Computed values

Formula  Space group  Functional  Cell volume per atom [Å³ per atom]  observed
CaYNiSi2  C2/m  r²SCAN  19.7  -
FeNaO3  Fd-3m  r²SCAN+U  11.3  -
MnAlF5  Cmcm  GGA-PBE  12.6  volume = 12.03 Å³/atom (diffraction)
LaFe3(BO3)4  R32  GGA-PBE  10.6  volume = 10.09 Å³/atom (diffraction)